monoclinic HfCl4 (P2/c), +2% uniaxial strain along [100] by PET-MAD-S 1.6+D3(BJ) (machine-learned potential) => atomic volume 27 Å³ per atom [experimental value: unstrained HfCl4 (P2/c): volume 27.35 Å³/atom (diffraction)]
tetragonal ScSn2 (I41/amd) by DFT (LDA) (remark: doubtful: it includes the strain energy of another functional's geometry) => E_f -0.5 eV atom⁻¹
monoclinic TaWMo2N2 (P21/m), -3% uniaxial strain along [100] by DFT (PBEsol) => near-Fermi-level density of states (DOS, window half-width ≈ 0.4 eV) 0.325 states/eV per atom, uniaxial stress (tension positive) -12.78 GPa
rutile NbO2 by SevenNet-0 (machine-learned potential) => atomic volume 12 Å³ per atom [experimental value: NbO2 (I41/a): volume 11.71 Å³/atom (diffraction)]
tetragonal Mg3Zn2O5 (I4/mmm) by DFT (PBE) => E_f -2.2 eV atom⁻¹
tetragonal CoSn2 (I4/mcm) by PET-OMat-S (machine-learned potential) => lowest q = 0 optical phonon frequency ν_opt (minus sign if imaginary) 96.14 cm⁻¹
tetragonal HfNbSe4 (P-4m2) by DFT (PBE) => E_f -0.7 eV atom⁻¹
tetragonal HgBrI (P-4m2) by DFT (LDA) => conduction-band effective mass 0.17 mₑ
rock-salt InN (Fm-3m) by PW91 (remark: doubtful) => near-Fermi-level density of states (DOS, window half-width ≈ 0.2 eV) 0.015 states/eV per atom
Sr2HfPbO6 (P4/mmm) by revPBE => calculated VBM–CBM gap 0.8 eV
cubic AgAl5S8 (F-43m), at 3 GPa by DFT (PBE) => conduction-band effective mass 0.23 mₑ
orthorhombic Ta3Nb3In2 (Pmm2) by MACE-MPA-0 (machine-learned potential) => compression modulus 115 GPa